TlTaS3 (Pnma): theory against experiment

Band gap
- experiment: 0.78 eV (optical gap, at an unstated temperature)
- calculated, DFT-PBEsol: 0.23 eV
- calculated, optB88-vdW: 0.50 eV
- calculated, DFT-HSE06: 1.10 eV
- calculated, rVV10: 0.51 eV
- calculated, DFT-PBE: 0.63 eV
- calculated, DFT-r2SCAN: 0.72 eV
- calculated, DFT (LDA): 0.00 eV
- calculated, rev-vdW-DF2: 0.40 eV
- calculated, MS2: 0.57 eV
- calculated, vdW-DF-cx: 0.26 eV
- calculated, G0W0@r²SCAN, on the r²SCAN structure: 1.31 eV
- calculated, mBJ, on the r²SCAN structure: 0.83 eV
- calculated, r²SCAN0: 2.01 eV
- calculated, CAM-B3LYP, on the r²SCAN structure: 3.65 eV

Volume
- experiment: 22.97 Å³/atom (diffraction)
- calculated, r²SCAN-L: 23.9 Å³/atom
- calculated, BLYP: 27.28 Å³/atom
- calculated, PBE0: 24.14 Å³/atom
- calculated, optB86b-vdW: 23 Å³/atom
- calculated, DFT-r2SCAN: 23.76 Å³/atom
- calculated, DFT-PBEsol: 22.31 Å³/atom
- calculated, r²SCANh: 23.76 Å³/atom
- calculated, DFT-PBE: 24.5 Å³/atom
- calculated, DFT-HSE06: 24.15 Å³/atom
- calculated, DFT (LDA): 21.38 Å³/atom
- calculated, B3LYP: 26.27 Å³/atom
- calculated, r²SCAN+D3: 23.01 Å³/atom
- calculated, PBE+D3: 22.64 Å³/atom
- calculated, r²SCAN+D4: 23.28 Å³/atom